Calculated properties

When Mg5PdAl (P4/mmm) is calculated with PET-MAD-S 1.6 (machine-learned potential), the lowest optical phonon at the zone centre (negative if imaginary) is 119.8 cm⁻¹.
We ran PBEsol on D019 Co3Mo and found that its lowest optical phonon at the zone centre (negative if imaginary) is 139.7 cm⁻¹.
When CuIr2 (I4/mmm, no. 139) is calculated with PET-OMAD-S (machine-learned potential), the lowest optical phonon at the zone centre (negative if imaginary) is 138.5 cm⁻¹.
When NiIn2 (Fm-3m) is calculated with HISS, the lowest optical phonon at the zone centre (negative if imaginary) is 141.7 cm⁻¹.
When ordered SnS1.5Te0.5 (Pm, no. 6) is calculated with r2SCAN+D3(BJ), the lowest optical phonon at the zone centre (negative if imaginary) is 65.38 cm⁻¹.
When Au3Ag2 (Immm) is calculated with r²SCAN, the lowest optical phonon at the zone centre (negative if imaginary) is 47.83 cm⁻¹.
When CaYPt2 (P4/mmm) (+1.5% uniaxial strain along [001]) is calculated with PET-OMat-S (machine-learned potential), the lowest optical phonon at the zone centre (negative if imaginary) is 66.59 cm⁻¹.
We ran PBEsol on CaZn2P2 (P-3m1) (-1.5% biaxial strain in the (0001) plane) and found that its lowest optical phonon at the zone centre (negative if imaginary) is 90.39 cm⁻¹, its mean lattice thermal conductivity at 300 K is 7.414 W/(m K), its lattice thermal conductivity across the c axis at 300 K is 8.515 W/(m K) and its mean lattice thermal conductivity at 300 K with a single isotope of each element is 7.656 W/(m K). When unstrained CaZn2P2 (P-3m1) is measured, the thermal conductivity is 3.3 W/(m K) (295 K, experimental lattice thermal conductivity).
When Ba6MgZnO8 (R32) is calculated with r²SCAN, the lowest optical phonon at the zone centre (negative if imaginary) is 57.09 cm⁻¹.
We ran PBEsol on Ir2LiY2 (Immm, no. 71) and found that its lowest optical phonon at the zone centre (negative if imaginary) is 82.16 cm⁻¹, its electron-phonon coupling constant λ is 0.238 and its electrons' mean free path at 300 K is 11.29 nm.
We ran HSE06 on NbO4Sc (Cmc21, no. 36) (ε_biax = +1.6% in the (001) plane) and found that its lowest optical phonon at the zone centre (negative if imaginary) is 28.17 cm⁻¹.
We ran PBEsol on IrPSe (P213, no. 198) and found that its lowest optical phonon at the zone centre (negative if imaginary) is 127.3 cm⁻¹, its mean electronic relative permittivity is 15.98, its long-wavelength refractive index (mean over directions) is 3.998 and its birefringence (extraordinary less ordinary index) is 0.000.
When CdFe2Ti8Zn (I4/mmm, no. 139) is calculated with PBEsol, the lowest optical phonon at the zone centre (negative if imaginary) is 105.6 cm⁻¹.
We ran PBEsol on ordered In0.5Ga0.5S (P21/m, no. 11) (ε_biax = +2.4% in the (010) plane) and found that its lowest optical phonon at the zone centre (negative if imaginary) is 36.32 cm⁻¹.
When BiCa2HgN (P4/mmm, no. 123) is calculated with PBEsol, the lowest optical phonon at the zone centre (negative if imaginary) is 41.94 cm⁻¹.
When Ag3AuSe2 (R-3c, no. 167) is calculated with MACE-MPA-0 (machine-learned potential), the lowest optical phonon at the zone centre (negative if imaginary) is -31.86 cm⁻¹.